Simulation summary

ZrTeBrI in R3m by r2SCAN+D3(BJ) → cell volume per atom 32.9 Å³ per atom
mercury(II) molybdate in P2/c by PBEsol → cell volume per atom 12.9 Å³ per atom; vs lab value: HgMoO4 (C2/c): volume 13.58 Å³/atom (diffraction)
γ-tellurium dioxide in P2₁2₁2₁, +4.5% shear strain between [010] and [100] by r2SCAN → strain energy 2.857 meV per atom, shear stress 1.281 GPa
Li₃NbS₃Se in R3m by HSE06 → ρ_calc 2.085 g/cc, average nearest-neighbor distance ⟨d_NN⟩ 2.367 Å, lattice parameter along the a axis 8.781 Å, c-axis lattice parameter 10.33 Å, mean distance between the lithium site and the 6 closest atoms 2.727 Å
Nb₂TaVGe₂ in Immm by MACE-MPA-0 (machine-learned potential) → Voigt–Reuss–Hill shear modulus 63.88 GPa, VRH-averaged elastic modulus E 170.9 GPa, isotropic Poisson ratio (VRH) 0.337, longitudinal wave velocity of the polycrystalline aggregate 5.229 km s⁻¹, transverse wave speed c_T in a polycrystalline solid 2.590 km s⁻¹, Debye temperature derived from elastic moduli 340.9 K
Ca2MgMoO6 in C2/m by PET-OMat-S (machine-learned potential) → lowest optical phonon frequency at Γ (imaginary shown as negative) 87.83 cm⁻¹
CsIBr6 in R-3 by r2SCAN → hole effective mass (harmonic mean over directions) 3.086 m0, 50th-percentile optical transition energy 3.407 eV
SrPdBr₆ in R3̄ by PBEsol (remark: without LO-TO splitting) → maximum zone-center phonon frequency (no LO-TO splitting) 248 cm⁻¹